DFT results

Within r2SCAN+rVV10, BaBi2 in P21/c (no spin) is found to have a computed direct gap E$_g$^dir of 0.25 eV. Within HSEsol, CsGe$_2$Br$_5$ in P1 is found to have a computed direct gap E$_g$^dir of 2.32 eV, a crystal density of 4.10 g cm⁻³ and an energy above the convex hull of competing phases of 17 meV atom⁻¹. potassium magnesium bismuth selenide (KMg$_2$BiSe) in P2$_1$/c was studied in HSE06, where its computed direct gap E$_g$^dir equals 1.76 eV. Within HSE06, MgAl2SiAs4 in I-42m is found to have a computed direct gap E$_g$^dir of 2.00 eV, a crystal density of 3.64 g cm⁻³ and an energy above the convex hull of competing phases of 8 meV atom⁻¹. Ag$_2$Be$_6$GaAlO$_{10}$ in P$\bar{3}$m1 was studied in HSE06, where its computed direct gap E$_g$^dir equals 3.85 eV. iron germanide (Fe$_2$Ge$_3$) in P$\bar{4}$c2 was studied in r2SCAN, where its computed direct gap E$_g$^dir equals 0.57 eV. Within HSE06, NaGe3N4 in Aea2 is found to have a computed direct gap E$_g$^dir of 3.69 eV. tantalum vanadium oxide (Ta$_2$VO$_6$) in P4$_2$/mnm was studied in HSE06, where its computed direct gap E$_g$^dir equals 1.63 eV, its crystal density equals 8.11 g cm⁻³ and its energy above the convex hull of competing phases equals -45 meV atom⁻¹. lithium beryllium antimonide (LiBeSb) in P6$_3$mc was studied in HSE06, where its computed direct gap E$_g$^dir equals 2.14 eV and its computed band gap with SOC equals 1.29 eV. Experimentally, CuGaTe2 (I-42d) has a band gap of 1.24 eV (chalcopyrite, direct), a band gap of 1.24 eV (at about 300 K) and a density of 5.99 g/cm³ (chalcopyrite). chalcopyrite CuGaTe2 in I-42d was studied in HSE06+D3, where its computed direct gap E$_g$^dir equals 1.58 eV, its computed band gap with SOC equals 1.33 eV, its crystal density equals 6.15 g cm⁻³ and its energy above the convex hull of competing phases equals -46 meV atom⁻¹. SiSF$_8$ in R3m was studied in HSE06, where its computed direct gap E$_g$^dir equals 7.12 eV. Within HSE06, Al$_4$Si$_3$O$_{12}$ in I4$_1$22 is found to have a computed direct gap E$_g$^dir of 6.99 eV.